First-principles data

fluorite-type PtIn2 | GGA-PBEsol | atomic volume: 21 Å³/atom [expt.: volume 21.37 Å³/atom (diffraction)]